DFT results

beta-cristobalite SiO₂ (I4̄2d); r²SCANh; volume: 15.1 Å³/atom; vs observed: SiO2 (P3121): volume 12.58 Å³/atom (diffraction)
Co2HfSi2 (I4/mmm), +0.75% biaxial strain in the (100) plane; TM; volume: 13.1 Å³/atom
MgYCu4 (F-43m); rVV10; volume: 16.0 Å³/atom
ZrCaN₂ (R3̄m), 8 GPa; WC; volume: 12.6 Å³/atom
Ga₂AlP₂Sb (Cm); PBEsol; volume: 22.7 Å³/atom
SiGe (P-6m2); HSE06; volume: 21.4 Å³/atom
BaRhCoP2 (I-4m2); SevenNet-0 (machine-learned potential); volume: 19.4 Å³/atom
CdMgSeS (Pmm2), ε_biax = -0.75% in the (001) plane; HSE03; volume: 20.3 Å³/atom
SrSnF6 (P312); rev-vdW-DF2; volume: 17.7 Å³/atom
ZnMg₂STe₂ (Imm2); PET-OMat-S (machine-learned potential); volume: 28.9 Å³/atom
Tl₃PO₄ (P6₃); MACE-MPA-0 (machine-learned potential); volume: 22.4 Å³/atom
Al₂ZnCuY (I4mm); PBEsol; volume: 17.3 Å³/atom
PdLaGeP (P4/nmm); r2SCAN; volume: 21.5 Å³/atom
laitakarite (Bi4Se3) (R-3m); LDA; volume: 29.0 Å³/atom; vs observed: volume 30.08 Å³/atom (diffraction)
AuAg₂Ti (I4/mmm); MACE-MPA-0 (machine-learned potential); volume: 17.2 Å³/atom
SiBr₂Cl (C2/m); MACE-MPA-0+D3(BJ) (machine-learned potential); volume: 33.5 Å³/atom
ZnHgMg₂Te₄ (P4̄m2); BEEF-vdW; volume: 34.5 Å³/atom
SnPb₄Se₅ (C2/m); PBEsol; volume: 28.0 Å³/atom
NbVF6 (I4/mmm), +1% uniaxial strain along [110]; r2SCAN; volume: 16.4 Å³/atom
ZrLa₂MgO (P4/mmm); MACE-MPA-0 (machine-learned potential); volume: 24.0 Å³/atom
AlFe (Imma), 4 GPa; PET-OMat-S (machine-learned potential); volume: 12.1 Å³/atom; vs observed: AlFe (Pm-3m) at ambient pressure: volume 12.32 Å³/atom (diffraction)
Zn₃PdNi₂Sc₆ (Cmmm); SOGGA11; volume: 18.8 Å³/atom
Al₂MgO₄ (Cmcm), ε_[100] = +0.75%, uniaxial; r2SCAN; volume: 8.6 Å³/atom; vs observed: unstrained Al2MgO4 (Fd-3m): volume 9.45 Å³/atom (diffraction)
RhTa₅ (P4/mmm), ε_biax = +1% in the (001) plane; HSE12; volume: 17.4 Å³/atom
CdSiN2 (R-3m); PET-OMat-S (machine-learned potential); volume: 16.0 Å³/atom
Sr₃OTe₂ (P3̄m1); HSE06; volume: 29.7 Å³/atom
ZnCd₃O₄ (P4̄3m); vdW-DF3-opt1; volume: 15.1 Å³/atom
ZrTi2AgN (P4/mmm), +1% uniaxial strain along [110]; PBEsol; volume: 15.1 Å³/atom
Pb4CdTe3Se2 (C2/m); BEEF-vdW; volume: 33.2 Å³/atom
MgBaPH (P6₃mc); r2SCAN; volume: 23.1 Å³/atom
HfTi2O6 (Cm); PBEsol; volume: 11.6 Å³/atom
SnNi₂Au₂Sb (I4mm); r2SCAN; volume: 17.6 Å³/atom